Calculated properties

Fe2Co [R32], -0.75% biaxial strain in the (0001) plane
functional: PET-MAD-S 1.6 (machine-learned potential)
mean atomic volume: 9.7 A^3/atom

LiSbTe2 [P-3m1], -3% uniaxial strain along [0001]
functional: DFT (PBEsol)
min. optical phonon freq. at Γ (imag. as negative): 69.24 cm⁻¹

InGa₃Al₂P₆ [No. 115]
functional: DFT (PBEsol)
CBM effective mass: 0.34 m₀

vacancy-ordered double perovskite Cs2WCl6 [Fm-3m]
functional: r2SCAN meta-GGA
VRH Poisson's ratio: 0.285
polycrystalline longitudinal elastic wave velocity vl: 2.275 km s⁻¹
transverse sound velocity vt of the polycrystalline aggregate: 1.248 km s⁻¹
Debye temperature ΘD from the average sound velocity: 132.7 K

RuCoNiGe6 [Imm2]
functional: r2SCAN meta-GGA
heat of formation: -0.06 eV atom⁻¹

KI [No. 194]
functional: DFT (PBE)
calculated band gap Eg: 3.77 eV
measured: KI (rocksalt, Fm-3m): band gap 6.2 eV

Ti₅Nb₂N₇ [No. 12], C2/m-ordered, unlike-pair fraction 38%
functional: PET-OMat-S (machine-learned potential)
energy measured from that of the C2/m ordering with an unlike-pair fraction of 48%: -1.193 meV/atom

AlPO₄ [No. 82]
functional: revPBE
CBM effective mass: 0.57 m₀

Li₂SbNbO₆ [No. 148]
functional: r2SCAN meta-GGA
CBM effective mass: 0.73 m₀

Nb₃AlC₂ [No. 194]
functional: MACE-MPA-0 (machine-learned potential)
mean atomic volume: 13.7 A^3/atom

Ge₂HfSiO₆ [No. 107], P = 6 GPa
functional: r2SCAN meta-GGA
CBM effective mass: 0.35 m₀

ordered Ga₀.₂₅Al₀.₇₅N [No. 6], under uniaxial strain of +3.6% in the [100] direction, other dimensions fixed
functional: HSE06@PBE
calculated lowest direct bandgap: 4.463 eV
measured: Ga0.25Al0.75N (alloy, wurtzite, P63mc): band gap 5.25 eV (film, 300 K, deep-UV photoluminescence)